Simulation summary

Formula  Symmetry  System  Method  Remark  Result  experiment
AlN2Sc  P4/nmm  P = 4.5 GPa  DFT-r2SCAN  without LO-TO splitting  highest phonon wavenumber at q = 0 (without LO–TO splitting) 818 cm^-1  -
CsAgCl2  P4/nmm  -  DFT-PBEsol  -  cell volume per atom 30 Å3/atom  CsAgCl2 (Cmcm): volume 29.84 Å³/atom (diffraction)
PdPtTi6  Pm-3  ε_biax = +1.5% in the (110) plane  DFT-r2SCAN  -  volumetric mass density 7.577 g/cm3; mean NN distance 2.568 Å; shortest Pt–neighbor distance in the first coordination shell 2.752 Å; longest Pt bond length in the first coordination shell 2.860 Å; (110) out-of-plane strain -1.710 %  -
Al2S2Se  Immm  -  rev-vdW-DF2  -  cell volume per atom 19 Å3/atom  -
Hf2ZrSSe5  Cm  -  rVV10  -  cell volume per atom 25 Å3/atom  -
Ba2LaO6Ta  C2/m  ε_biax = -2% in the (001) plane  r2SCAN+D3(BJ)  -  elastic strain energy 7.460 meV/atom; mean in-plane normal stress in the tension-positive convention -3.772 GPa  -
Cd2HgMg2Te5  R3m  P = 4.5 GPa  DFT-HSE06  -  computed E_gap 1.6 eV  -
BeHg3Te4  I-42m  -  DFT-PBEsol  -  cell volume per atom 31 Å3/atom  -